Calculated properties

Calculations on hexagonal Lu6NiIn2 intermetallic (P-62m) with DFT (PBEsol) yield an E_form of -0.34 eV/atom. With HSE06 hybrid DFT, we obtain for orthorhombic SrS3 (strontium sulfide) (Aea2) ((001) biaxial strain, ε = +1.2%) a computed E_gap of 2.19 eV. With PBEsol+SOC, we obtain for hexagonal Pd2Co3In3 intermetallic (P-62m) a D(E) averaged from about 0.2 eV below to about 0.2 eV above E_F of 1.154 states/eV per atom, a maximum atom-resolved spin moment of 1.417 μ_B and a largest single-atom μ_orb (magnitude) of 0.094 μ_B. Calculations on ZrTiSn2Se2 (P4mm) (at 2 GPa) with r2SCAN meta-GGA yield an a-axis length of 3.908 angstrom, a c-axis lattice parameter of 8.185 angstrom, a density of 7.099 g cm⁻³, a mean NN distance of 2.761 angstrom, a d_min(Ti–first shell) of 2.724 angstrom and a longest Ti–neighbour distance in the first coordination sphere of 2.966 angstrom. With EAM (force field), we obtain for Ag3Al5 (Cm) (-1% biaxial strain in the (001) plane) an average volume per atom of 16.5 Å³/atom. With DFT (PBEsol), we obtain for tetragonal ZrTa2C3 (zirconium tantalum carbide) (I4/mmm) (-2.4% axial strain in the [100] direction) a computed E_gap of 0.00 eV. Calculations on CrIrTe (Cmcm) (at 6 GPa) with MN12-SX yield a computed E_gap of 0.00 eV. With MS-PBEl, we obtain for zircon-type VLuO4 (I4_1/amd) an E_form of -2.93 eV/atom. With r2SCAN+rVV10, we obtain for IrNi3Au6Al2 (P3m1) a D(E) averaged from about 0.4 eV below to about 0.4 eV above E_F of 0.611 states/eV per atom. With DFT (PBEsol), we obtain for CdI2-type VTe2 (ferromagnetic) a computed E_gap of 0.00 eV. Calculations on trigonal ZnCd5Se4Te2 (P3m1) with SOGGA yield an average volume per atom of 28.8 Å³/atom. Calculations on orthorhombic HfBa2OS3 (Immm) with DFT (PBEsol) yield a G_H of 38.27 GPa, a Young's modulus (Voigt–Reuss–Hill average) of 98.46 GPa, a ν_VRH of 0.286, a longitudinal wave velocity of the polycrystalline aggregate of 4.723 km/s and a shear sound speed (polycrystalline) of 2.584 km/s. Calculations on Zr2InB (R-3m) with MACE-MPA-0 (machine-learned potential) yield an average volume per atom of 19.5 Å³/atom. Calculations on tetragonal MnAgIn2Te4 (manganese silver indium telluride) (I-42m) with DFT (PBEsol) yield an E_form of -0.12 eV/atom. With SevenNet-l3i5 (machine-learned potential), we obtain for Cd4S3Se (P3m1) an average volume per atom of 27.1 Å³/atom. With HSE12s, we obtain for trigonal Fe2Co intermetallic (P-3m1) a D(E) averaged from about 0.2 eV below to about 0.2 eV above E_F of 0.405 states/eV per atom, a near-E_F spin polarization of -52.23 % and a maximum atom-resolved spin moment of 3.184 μ_B. Calculations on monoclinic C4H10Cl2N6O4Zn (P2_1/c) with r2SCAN meta-GGA yield a lowest optical phonon frequency at Γ (imaginary shown as negative) of 34.98 cm^-1, an ε_∞ (isotropic average) of 2.664 and a directionally averaged long-wavelength refractive index of 1.632. Calculations on monoclinic ordered Cs1.5K0.5AgP (Pm) with TPSS yield an average volume per atom of 34.0 Å³/atom. Calculations on rhombohedral Hf2NbMo3 intermetallic (R-3m) ((0001) biaxial strain, ε = -2%) with r2SCAN+SOC yield a D(E) averaged from about 0.2 eV below to about 0.2 eV above E_F of 0.560 states/eV per atom. Calculations on rhombohedral ordered In0.6Al0.4P (R3m) with r2SCAN meta-GGA yield a hole eff. mass (directional harmonic avg.) of 0.275 mₑ and a median optical transition energy E_med of 4.763 eV. Calculations on monoclinic GaIrCaSrO6 (Cm) (-2% axial strain in the [001] direction) with HSE06 hybrid DFT yield a magnetic moment of 0.20 μB per atom. With DFT (PBEsol), we obtain for rhombohedral AgCu2Sn4 intermetallic (R-3m) an E_form of -0.03 eV/atom. Calculations on monoclinic MgLa2FeO6 (magnesium lanthanum iron oxide) (C2/m) (at p = 6 GPa) with DFT (PBEsol) yield a D(E) averaged from about 0.2 eV below to about 0.2 eV above E_F of 0.508 states/eV per atom, a near-E_F spin polarization of -100 % and a maximum atom-resolved spin moment of 1.645 μ_B. With PET-MAD-S 1.6+D3(BJ) (machine-learned potential), we obtain for orthorhombic ordered Ga0.75Al0.25P0.5As0.5 (Fmm2) ((100) biaxial strain, ε = +0.5%) an average volume per atom of 21.4 Å³/atom. With r2SCAN+SOC, we obtain for rhombohedral In5NAs2Sb2 (R3m) a D(E) averaged from about 0.2 eV below to about 0.2 eV above E_F of 0.122 states/eV per atom. Calculations on cubic KMnCl3 (potassium manganese chloride) (Pm-3m) ((111) biaxial strain, ε = -3%) with DFT (PBEsol) (remark: doubtful) yield a CBM effective mass of 2.40 mₑ. Calculations on rock-salt YN (Fm-3m) ((110) biaxial strain, ε = +1.6%) with rSCAN yield a computed minimum direct band gap of 0.942 eV. Measurements on unstrained YN (Fm-3m) find a smallest direct gap of 1.45 eV (powder, optical absorption edge). Calculations on Mn3Cd11 (C2/m) with DFT (PBEsol) yield an average volume per atom of 18.9 Å³/atom. Calculations on orthorhombic TaPtSi (tantalum platinum silicide) (Pnma) ((001) biaxial strain, ε = -0.75%) with r2SCAN+D3(BJ)-ATM+SOC yield an average volume per atom of 14.8 Å³/atom. With r2SCAN meta-GGA, we obtain for orthorhombic MnB (manganese boride) (Cmcm) ((001) biaxial strain, ε = +1%) (remark: doubtful) a strain energy per atom of 2.509 meV atom⁻¹ and an average in-plane stress (σ_xx + σ_yy)/2 (tensile > 0) of 4.687 GPa. With DFT-LDA, we obtain for triclinic C20H13Br2Sb (P-1) (remark: doubtful) a hole eff. mass (directional harmonic avg.) of 8.269 mₑ. With PBEsol+DMFT, we obtain for B20 MnSi (P2_13) (uniaxially strained by +1.5% along [001], zero transverse strain) a max. long-lived d moment (PM state) of 0.694 μ_B, a largest instantaneous d-electron local moment of 1.977 μ_B and a ratio of the quasiparticle effective mass to the band mass of 1.853.